Calculated properties

## B3PN2, sheet
DFT (LDA) results
E_vac − E_CBM: 2.91 eV

## MnP-type PdGe (space group Pnma), (010) surface, 7.0 Å film
optB86b-vdW results
remark: doubtful: it includes the strain energy of another functional's geometry
surface energy: 1.41 J/m²

## TeSe (space group P3221), P substituting for Se, under +1.6% of biaxial strain in the (0001) plane, 1 in 12
PBE+D3(BJ) results
substitution energy E_sub: 0.65 eV

## In2GaSe2S, 2D sheet
DFT (PBEsol) results
calculated electronic band gap: 1.78 eV

## NaAlGe (space group P4/nmm), (100) surface, 6.3 Å film
RPBE results
work function: 3.59 eV

## NaTaSO2 (space group P4/mmm, no. 123)
DFT (LDA) results
volume: 14.8 Å³/atom

## Al13Os4 (space group P-1, no. 2), tin-for-aluminum substitution (SnAl) (site 7 of 7), 1 in 26
DFT (PBE) results
cell parameter a: 4.282 Å
lattice constant b: 7.901 Å
length of lattice vector c: 9.101 Å
average of the 12 shortest interatomic distances from the doping site: 2.846 Å
relative change in mean atomic volume: 1.588 %

## TaNbN (space group P31m, no. 157), carbon-for-nitrogen substitution (CN) (site 2 of 2), 1 in 9
PET-OMat-S (machine-learned potential) results
substitution energy E_sub: 1.18 eV

## Cd2SeTe (space group P-4m2, no. 115)
DFT (PBEsol) results
calculated largest gap near EF: 0.402 eV
calculated HOMO-LUMO energy gap ΔEHL: 0.402 eV

## Ni2Cu2Al3 (space group C2/m, no. 12), (001) surface plane, 17.6 Å film
DFT (LDA) results
work function: 4.70 eV

## Al4PAs2Sb (space group R3m, no. 160), (11-20) surface plane, 6.1 Å film
DFT (PBE) results
E_vac − E_CBM: 5.00 eV

## rock-salt ScN (space group Fm-3m)
DFT (r2SCAN) results
volume: 11.4 Å³/atom
experiment: volume = 10.94 Å³/atom (diffraction)

## alpha-iron
DFT (PBEsol) results
volume: 10.8 Å³/atom
experiment: volume = 11.64 Å³/atom (10 K, diffraction)

## tetragonal rutile vanadium dioxide, (001) surface plane, 7.0 Å film
revPBE results
remark: doubtful: it includes the strain energy of another functional's geometry
surface energy: 1.08 J/m²

## YScInN3 (space group P3m1), (11-20) surface, 6.6 Å film
DFT (PBEsol) results
VBM depth below vacuum: 3.84 eV

## full-Heusler Co2MnGa, neutral antisite manganese on the gallium sublattice (MnGa), 32-atom cell, from the pure elements
DFT (PBEsol) results
remark: doubtful: it includes the strain energy of another functional's geometry
defect formation enthalpy ΔHf: 1.15 eV

## sodium hexafluorophosphate (space group Fm-3m, no. 225), (001) surface plane, 7.8 Å film
DFT (PBEsol) results
surface energy: 0.09 J/m²

## GaAl2N3 (space group P3m1, no. 156), mercury-for-gallium substitution (HgGa), 1 in 4
DFT (PBEsol) results
cell spin magnetic moment: 0.999 μB
largest local magnetic moment (spin contribution): 0.205 μB

## Mo3CoB3 (space group Cmcm)
DFT (r2SCAN) results
density of states within about 0.4 eV of the Fermi energy: 0.454 states/eV per atom

## AlNbCo6 (space group P4/mmm, no. 123), neutral aluminum vacancy defect (VAl), 32-atom cell
DFT (r2SCAN) results
density of states within about 0.4 eV of the Fermi energy: 0.746 states/eV per atom
near-EF spin polarization: -76.68 %
cell spin magnetic moment: 25.15 μB
largest local magnetic moment (spin contribution): 1.829 μB

## iron monoboride, slab cut parallel to the (001) plane, about 7 Å thick, with Ga for the outermost B
DFT (LDA) results
magnetic moment per atom: 0.55 μ_B/atom

## In3AlP3Sb (space group Pmm2, no. 25)
SCAN results
conduction-band effective mass: 0.08 m₀

## K2GeF6 (space group P-3), neutral F interstitial, 27-atom cell, from the pure elements
DFT (LDA) results
remark: doubtful: it includes the strain energy of another functional's geometry
defect formation enthalpy ΔHf: 0.74 eV

## vacancy-ordered double perovskite rubidium hexabromostannate, (111) surface plane, 6.1 Å film
PBE0@PBE results
VBM depth below vacuum: 7.63 eV